DFT results

crystal; space group; case; experiment; theory; remark; theoretical E_gap [eV]
CuPb2As3; Cc; under biaxial strain of -1.5% in the (010) plane; -; HISS+SOC; -; 0.00
ScInN2; P-4m2; -; -; WC; -; 1.23
Na2HfI6; R-3; -; -; evGW0@r²SCAN; -; 4.31
CaLuS2; P4/mmm; -; -; LDA+SOC; -; 0.00
Ba4Zn5Bi; C2/m; -; -; HSE; -; 0.00
CdInSbSe; R3m; using the CdGaSbSe cell parameters; -; revM11; -; 4.65
Li2Ba2ZrS5; C2/m; under biaxial strain of +0.5% in the (001) plane; -; GW (G₀W₀@r²SCAN); -; 2.35
Cd2OS; P3m1; external pressure of 0.5 GPa; -; r²SCAN+D3(BJ)+SOC; -; 0.00
MgZn2Se2Te; P3m1; -; -; MS2; -; 0.92
Ba2TiTaO6; P4/mmm; using the Ba2AlTaO6 cell parameters; -; HSE; -; 0.00
Fr2MoAgCl6; Fm-3m; using the Fr2MoAgBr6 cell parameters; -; HSE; -; 2.34
LaAuIn5; P4/mmm; -; -; GGA-PBEsol; -; 0.00
SrNbNO2; I4cm; -; SrNbNO2 (perovskite, I4/mcm): band gap 1.8 eV (powder, UV-vis diffuse reflectance spectroscopy); PBEsol+DMFT; -; 2.20
Sr2Sn4Sb3As; Cm; -; -; r²SCAN; -; 0.22
Ca2ZnNi2; Immm; +1.6% equibiaxial strain in (100), other strain components zero; -; OFR2; -; 0.00
O; Cmcm; -; -; PBE0; -; 2.72
Cu4SSeTe2; P3m1; -; -; HISS+SOC; -; 0.00
cubic spinel CdIn2O4; -; +1% uniaxial strain parallel to [001]; -; r²SCAN; -; 1.55
YAl3C3; P6_3/mmc; -; -; r²SCAN0; -; 1.46
MgPb2SnSe4; P2/m; -; -; r²SCAN; doubtful: the gap is so narrow that the bands may be crossed or inverted; 0.04
Sr3Al2O6; I4/mmm; external pressure of 6 GPa; Sr3Al2O6 (Pa-3) at ambient pressure: band gap 6.3 eV; PBEsol0; -; 4.51
Be2GeTiP4; I-4; -; -; PBEsol+DMFT; -; 0.76
La2CuBiS5; Ima2; -; -; r²SCAN+D4; -; 1.57
CaZn2SeO6; R-3; using the CaZn2TeO6 cell parameters; -; HSE; -; 3.57